Simulation summary

chalcopyrite ZnSnN2 in I-42d, at 7.5 GPa | MS-B86bl (remark: doubtful: the gap is so narrow that the bands may be crossed or inverted) | theoretical band-gap energy: 0.1 eV
ZnSe (zinc monoselenide) in P3m1, No. 156, on the lattice of ZnS | PBEsol | theoretical band-gap energy: 1.9 eV [expt.: unstrained ZnSe (F-43m): band gap = 2.67 eV (300 K, direct)]
ordered Si0.125Ge0.875 in P-4m2, No. 115, at 4 GPa | DD-RSH-CAM | theoretical band-gap energy: 0.8 eV
Hf2SnSiO8 in Cmm2 | r2SCAN | theoretical band-gap energy: 3.6 eV
wurtzite ZnTe in P63mc | r2SCAN0 | theoretical band-gap energy: 3.2 eV [expt.: ZnTe (P63mc): band gap = 2.3 eV (nanostructure, micro-photoluminescence of single nanowires at room temperature)]
LaCO in C2/m, No. 12 | AM05 | theoretical band-gap energy: 2.9 eV
CsCuF5 in Immm, No. 71 | PBEsol | theoretical band-gap energy: 0.0 eV
LaRh2B2C in I4/mmm, No. 139 | PBEsol | theoretical band-gap energy: 0.0 eV